Calculated properties

SnZnCu₂Te₂Se₂ (space group C2); HSE06; ΔH_f: -0.43 eV per atom
zircon-type hafnium silicate; r2SCAN+rVV10; ΔH_f: -3.51 eV per atom [observed: formation enthalpy = -2050 kJ/mol, or -3.542 eV/atom (powder, 298 K, drop solution calorimetry)]
MoNbZr (space group P4/nmm); r2SCAN+rVV10; ΔH_f: -0.02 eV per atom
Si₂Te (space group P2/c); optB86b-vdW; ΔH_f: 0.07 eV per atom
Y₃Ge₃Si₂ (space group Fdd2); r2SCAN; ΔH_f: -0.77 eV per atom
As₂SeS₂ (space group R3̄m); HSE06+D3; ΔH_f: -0.04 eV per atom
La₃SiN₄F (space group Pnma); r2SCAN; ΔH_f: -2.05 eV per atom
sulvanite-type copper niobium sulfide; HSE06; ΔH_f: -0.74 eV per atom